laughing gas [Pnma] by r2SCAN+rVV10 shifted to the HSE06 gap -> refractive index for 589 nm light polarised parallel to the a-axis 1.34, RI at 589 nm (along b) 1.34, n (E ∥ c, λ = 589 nm) 2.13; vs measured: N2O (Pa-3): refractive index = 1.424 (film, at 670 nm, 70 K, two-angle laser interferometry)
Rb3B12H12I [R-3m] by r2SCAN shifted to the HSE06 gap -> index of refraction at 589 nm for light polarized perpendicular to the c-axis 1.80, n (E ∥ c, λ = 589 nm) 1.79
RbKPtSe2 [Imm2] by r2SCAN+rVV10 shifted to the HSE06 gap -> refractive index for 589 nm light polarised parallel to the a-axis 2.95, RI at 589 nm (along b) 2.56, n (E ∥ c, λ = 589 nm) 2.08
C16H24Br4N2Zn [P1] by r2SCAN+rVV10 shifted to the HSE06 gap -> refractive index at 589 nm in a direction 23° from the a axis 1.64, refractive index at 589 nm in a direction 18° from the b axis 1.84, index of refraction at 589 nm for light polarized 21° from the c-axis 1.86